First-principles data

Compound & Space group & Functional & Volume [Å³ per atom] & experiment \\
\hline
AlInPAs & Pmm2 & GFN1-xTB (tight binding) & 23.9 & - \\
Fe4Cr & C2/m & DFT-PBEsol & 10.9 & - \\
Al4TiLa & P6/mmm & DFT-PBEsol & 19.6 & - \\
Al3MgSi8 & R-3m & WC & 17.8 & - \\
Ga6In6Te2SSe9 & P31m & PBE+D3(BJ) & 27.8 & - \\
SnZn2SiN4 & Pc & PET-MAD-S 1.6 (machine-learned potential) & 11.8 & - \\
TiZrSe4 & P2/m & PBE+D3(BJ) & 22.3 & volume = 23.13 Å³/atom (diffraction) \\
Sr4Ca4SnGe3 & Pm & DFT-PBEsol & 30.8 & - \\
O1-NiO2 & - & PBE+D2 & 9.8 & - \\
CuAg2Ir9 & Pm & DFT-PBEsol & 14.3 & - \\
FeAlF5 & Immm & DFT-PBE & 12.2 & volume = 11.71 Å³/atom (diffraction) \\
fluorite CdF2 & Fm-3m & DFT (r2SCAN) & 13.1 & volume = 13.03 Å³/atom (diffraction) \\
SnGeSi6O16 & C2 & DFT-PBEsol & 15.3 & - \\
RbK3H4 & Pm-3m & DFT-PBEsol & 23.1 & - \\
BaSr2ZrTi2O9 & P-3m1 & DFT-PBEsol & 12.8 & - \\
AlF3 & Pm-3m & DFT-PBEsol & 11.7 & AlF3 (R-3c): volume = 10.92 Å³/atom (diffraction) \\